Computed values

Within HSE06, hexagonal Ti4ZnSiC2 (space group P-6m2, #187) is found to have a calculated VBM–CBM gap of 0.00 eV. tetragonal MgPdZn2 (space group I4/mmm, #139) was studied in WC+SOC, where its calculated VBM–CBM gap equals 0.00 eV. Within LC-ωPBE, orthorhombic ordered PbS0.25Se0.25Te0.5 (space group Pmm2, #25) is found to have a calculated VBM–CBM gap of 4.54 eV. Within DD-r²SCANH, trigonal ordered AlP0.5As0.5 (space group P3m1, #156) is found to have a calculated VBM–CBM gap of 2.62 eV. monoclinic SnSiGe5C (space group Pm, #6) was studied in HSE06, where its calculated VBM–CBM gap equals 0.00 eV. Within HSE06, GaN (+2.4% axial strain in the [1-100] direction) is found to have a calculated VBM–CBM gap of 3.04 eV. Measurements on unstrained GaN (hexagonal, P63mc) find a band gap of 3.4 eV. Within HSE06, Au2In3Ag (space group P-4m2) is found to have a calculated VBM–CBM gap of 0.00 eV. Within r²SCAN0, stannite Cu2ZnSiTe4 (space group I-42m) is found to have a calculated VBM–CBM gap of 1.80 eV. In experiments on it, the band gap is 1.47 eV (tetragonal). Within CAM-B3LYP, monoclinic SrPb2O2Br2 (space group C2/m, #12) (in the unit cell of SrPb2O2Cl2) is found to have a calculated VBM–CBM gap of 6.00 eV. Within PBEsol, tetragonal ZnTe (space group P42/mnm, #136) is found to have a calculated VBM–CBM gap of 1.35 eV. Experimentally, ZnTe (F-43m) has a band gap of 2.28 eV (298 K). Within r²SCAN+D4, monoclinic SiO2 (space group P21/c, #14) (under biaxial strain of +1.5% in the (100) plane) is found to have a calculated VBM–CBM gap of 6.26 eV. In experiments on unstrained SiO2 (quartz, P3121), the band gap is 9.0 eV (approximate). HfTi5Mo2Ga4 (space group C2/m) (+0.8% biaxial strain in the (001) plane) was studied in HSE06, where its calculated VBM–CBM gap equals 0.00 eV. Within HSE06, rhombohedral TaNbCuAl3 (space group R3m, #160) is found to have a calculated VBM–CBM gap of 0.00 eV. Sr3CaF8 (space group Pm-3m) was studied in evGW@r²SCAN, where its calculated VBM–CBM gap equals 11.56 eV. orthorhombic ZrB (space group Cmcm, #63) was studied in optB86b-vdW, where its calculated VBM–CBM gap equals 0.00 eV. In experiments on ZrB (cubic, Fm-3m), the band gap is 0 eV (a metal, no gap). ZnCN2 (space group R-3m) was studied in TASK, where its calculated VBM–CBM gap equals 3.22 eV. In experiments on ZnCN2 (I-42d), the band gap is 4.32 eV (indirect gap).